Computed values

Crystal, Symmetry, System, measured, Theory, Remark, Result
MnFe4Pt3, Pm, "+2% biaxial strain in the (001) plane, other dimensions held", -, SevenNet-0 (machine-learned potential), doubtful, "mean in-plane stress, positive in tension 3.794 GPa"
Co4Ga3Ge, R-3m, cell parameters taken from Co4Ga3Sn, -, MACE-MPA-0 (machine-learned potential), -, elastic constant C44 36.79 GPa; Poisson's ratio (Hill average) 0.330; longitudinal speed of sound in a polycrystal 4.412 km/s; transverse speed of sound in a polycrystal 2.223 km/s; elastic Debye temperature 317.4 K
CdPbMg2O4, Pmm2, -, -, r2SCAN+rVV10, -, hole mass (harmonic mean over directions) 1.954 m_e; median energy of the optical transitions 6.041 eV
KSbI4, C2/m, -, -, DD-r2SCANH, -, calculated band gap 2.50 eV
ZrTiTa2N4, Pmm2, "biaxially strained by +2% in the (001) plane, cell otherwise fixed", -, r²SCAN, -, "density of states within about 0.2 eV of the Fermi level 0.356 states/eV per atom; energy relative to the unstrained cell 19.07 meV/atom; mean in-plane stress, positive in tension 13.88 GPa"
U2O2Cl5, Cmmm, -, -, r2SCAN+SOC, -, net moment 0.31 μB per atom
LuSiNO2, Imma, -, -, PBE0, -, calculated smallest direct gap 4.418 eV
BeCu3S4, P-43m, -, -, HSE03+SOC, -, volume 16.7 Å³ per atom
Mg5BeNiS8, Immm, -, -, r2SCAN+rVV10, -, volume 17.3 Å³ per atom
C4H6Cl10Si4, P-1, under 4 GPa, -, r2SCAN+D3(BJ), without LO-TO splitting, top optical phonon 3107 cm⁻¹
Pd3CoPtNi7, Pmm2, -, -, PBEsol+DMFT, -, largest lasting moment of a d shell in the paramagnet 1.738 μB; largest instantaneous moment of a d shell 1.943 μB
Ca8Pd6CuAg, Fmm2, -4.5% isotropic strain within the (100) plane, -, r²SCAN, -, "density of states within about 0.4 eV of the Fermi level 0.373 states/eV per atom; energy relative to the unstrained cell 27.12 meV/atom; mean in-plane stress, positive in tension -4.152 GPa"
TiCo8, I4/mmm, -, -, PET-OMat-S (machine-learned potential), -, bulk modulus 179 GPa
Ru2Ni, Pnma, -, -, PBEsol, -, volume 12.5 Å³ per atom
ScInGaAlO6, R3, -, -, PBEsol, -, calculated band gap 2.70 eV
CsK2Au3C6, C2/m, -, -, DD-r2SCANH, -, calculated smallest direct gap 4.028 eV
V3Zn2, I4/mmm, "+1.5% strain along [110], no Poisson relaxation", -, PET-MAD-S 1.6 (machine-learned potential), -, "energy relative to the unstrained cell 1.643 meV/atom; uniaxial stress, positive in tension 2.384 GPa"
NbPt5Zn2, I4/mmm, -, -, WC, doubtful: it includes the strain energy of another functional's geometry, energy of formation -0.67 eV per atom
C2H4Sb4, P21/c, -2% isotropic strain within the (010) plane, -, rVV10, -, volume 18.1 Å³ per atom
Cu2MnSiS3Se, Cm, cell parameters taken from Cu2CdSiS3Se, -, revTPSS, -, largest spin moment on one atom 4.322 μB
In3AlN3P, P3m1, -, -, PBEsol, -, volume 16.2 Å³ per atom
C6H14N4O6, P21/c, +3% isotropic strain within the (100) plane, -, rVV10, -, calculated smallest direct gap 2.990 eV
CaMgOS, P63mc, -, -, r²SCAN, -, calculated band gap 4.19 eV
Ta5WTi4, P4/mmm, at 3 GPa, -, PET-OMat-S (machine-learned potential), -, volume 17.1 Å³ per atom
Ni3Ag, Pm-3m, -, -, BLYP, -, energy of formation 0.23 eV per atom
platinum(II) oxide, P63mc, -, PtO (P42/mmc): volume = 12.34 Å³/atom (diffraction), MACE-MPA-0 (machine-learned potential), -, volume 12.8 Å³ per atom
C2H2N2O, Pnma, under 1 GPa, "C2H2N2O (Pnma): a = 8.519, b = 5.427, c = 7.235 Å (single crystal, 293 K, single-crystal X-ray diffraction, on the paper's own axes)", HSE06+D3, doubtful: two programs disagree under rVV10, lattice constant b 5.087 Å; change in volume -6.748 %
AlO2, P-1, -, AlO2 (Pnma): volume = 9.87 Å³/atom (diffraction), rev-vdW-DF2, -, volume 11.5 Å³ per atom
MgSc2Ge2, P4/mbm, -, -, PBEsol, -, energy of formation -0.76 eV per atom
C12H16Cl2AuN4O2, P-1, -, -, HSE06+D3(BJ), -, volume 10.2 Å³ per atom
Ag8Sn3, C2/m, -, -, LDA, -, calculated band gap 0.00 eV
Y2PbSi, Amm2, on the lattice of Y2SiGe, -, PBEsol, -, density of states within about 0.2 eV of the Fermi level 0.451 states/eV per atom; mean Fermi velocity 4.858 10⁵ m/s; shear modulus (Hill average) 61.81 GPa; Young's modulus (Hill average) 160.4 GPa; Poisson's ratio (Hill average) 0.298; longitudinal speed of sound in a polycrystal 5.188 km/s